| crystal | symmetry | case | expt. | functional | remark | result |
|---|---|---|---|---|---|---|
| BiRuFe₂O₆ | R3, rhombohedral | (0001) biaxial strain, ε = +1% | - | AM05 | - | density of states within about 0.2 eV of the Fermi level 0.524 states/eV per atom; spin polarisation near the Fermi level -82.12 %; largest spin moment on one atom 3.368 μB |
| BaPd₅ | P6/mmm, hexagonal | - | - | DFT-PBEsol | - | density of states within about 0.2 eV of the Fermi level 0.894 states/eV per atom |
| Pb₂BiTaO₆ | P4/mmm, tetragonal | - | - | DFT-PBEsol | - | density of states within about 0.2 eV of the Fermi level 0.198 states/eV per atom |
| Si2GeSn | P3m1 | +2.4% biaxial strain in the (10-10) plane, other dimensions held | - | SCAN | - | density of states within about 0.2 eV of the Fermi level 0.021 states/eV per atom |
| Ag₂Cu₃InSn₂ | Pm, monoclinic | shear strain of +1.5% between the [001] and [010] directions | - | WC | - | density of states within about 0.2 eV of the Fermi level 0.330 states/eV per atom |
| WMoRh6 | P-6m2 | - | - | AM05 | - | density of states within about 0.2 eV of the Fermi level 0.804 states/eV per atom |
| Zn5Sn | R32 | - | - | DFT-PBE | - | density of states within about 0.2 eV of the Fermi level 0.265 states/eV per atom |
| WMo₂ | Fmmm, orthorhombic | +2% equibiaxial strain in (100), other strain components zero | - | DFT-PBE | - | density of states within about 0.2 eV of the Fermi level 0.570 states/eV per atom; mean Fermi velocity 7.179 10⁵ m/s; energy relative to the unstrained cell 24.04 meV/atom; mean in-plane stress, positive in tension 11.92 GPa |
| β-iron selenide | P4/nmm, tetragonal | with the lattice vectors of FeTe | - | r²SCAN+rVV10 | - | density of states within about 0.2 eV of the Fermi level 0.746 states/eV per atom; mean Fermi velocity 2.381 10⁵ m/s |
| NbPt2Se6 | P-3m1 | - | - | rev-vdW-DF2 | - | density of states within about 0.2 eV of the Fermi level 0.372 states/eV per atom |
| nickel | - | - | ordered moment 0.62 μB (for Ni, neutron scattering) | DFT-PBEsol | - | density of states within about 0.2 eV of the Fermi level 1.721 states/eV per atom; mean Fermi velocity 2.779 10⁵ m/s; spin polarisation near the Fermi level -79.21 %; largest spin moment on one atom 0.658 μB |
| Nb₂AsP | Imm2, orthorhombic | shear strain of +1.5% between the [010] and [100] directions | - | DFT-PBEsol | doubtful | density of states within about 0.2 eV of the Fermi level 0.173 states/eV per atom; mean Fermi velocity 3.126 10⁵ m/s |
| hafnium digermanide | Fddd, orthorhombic | - | - | DFT-PBEsol | - | density of states within about 0.2 eV of the Fermi level 0.341 states/eV per atom |
| HfSi3C4 | Pm | at 3 GPa | - | DFT-PBEsol | - | density of states within about 0.2 eV of the Fermi level 0.231 states/eV per atom |
| ZrNi₃GeSi₃ | Pm, monoclinic | - | - | DFT-PBEsol | - | density of states within about 0.2 eV of the Fermi level 0.383 states/eV per atom |
| MoReS₄ | - | two-dimensional (2D) nanosheet, strained +1.5% along both in-plane axes | - | DFT (LDA) | - | density of states within about 0.2 eV of the Fermi level 0.540 states/eV per atom; energy relative to the unstrained cell 5.210 meV/atom; mean in-plane stress, positive in tension 1.637 N/m |